Calculated properties

Crystal & Symmetry & System & Method & Remark & Result & lab value \\
\hline
Nb17V16Ge15 & Cm & - & r²SCAN & - & density 7.78 g/cm³; energy above competing phases 52 meV/atom; cohesive energy 5.50 eV/atom; states at Fermi level 0.42 per eV per atom & - \\
Al3UMo4O20 & P-1 & - & r2SCAN+U & - & formation energy -2.38 eV per atom & - \\
Gd15CuO24 & R-3 & - & r²SCAN & - & density 7.58 g/cm³; energy above competing phases 49 meV/atom; cohesive energy 6.80 eV/atom & - \\
Nb5Co (010) surface & Cmmm & no spin & r²SCAN & - & surface energy 2.27 J/m² & - \\
Pd3Au3Zn2Al4 & P4/mmm & (116) surface & r²SCAN & - & work function 4.76 eV & - \\
BiSbO2S & P2_1/m & - & G0W0 with spin-orbit coupling & - & theoretical band gap 1.98 eV & - \\
Ge15As8Te4 & Pm-3n & - & r2SCAN+rVV10 & - & shear modulus 48 GPa; Young's modulus 119 GPa & - \\
OsBeSi & I4mm & (101) surface & r²SCAN & may be polar & surface energy 2.76 J/m² & - \\
Ag (silver) & C2/m & - & r2SCAN+rVV10 & - & volume 17.3 Å³ per atom & Ag (Fm-3m): volume = 16.87 Å³/atom (diffraction) \\
YSc5ZrC4Sb2HF & R3m & - & r²SCAN & - & mean surface energy of the equilibrium shape 0.61 J/m²; share of the equilibrium shape on its main form of face 66 %; flatness of the equilibrium shape 3.6; elongation of the equilibrium shape 1; sphericity of the equilibrium shape 0.67; formation energy of a 5 nm particle -1.025 eV per atom & - \\
Ba4Zn3Al4Si16 (111) surface & P-43n & - & r²SCAN & - & surface energy 0.82 J/m² & - \\
Gd3MgHO5 & Cmc2_1 & - & r²SCAN & the magnetic order is undecided & largest atomic moment 6.87 μB; magnetisation 0.57 T; lead of parallel spins over the best other order -4 meV per magnetic atom & - \\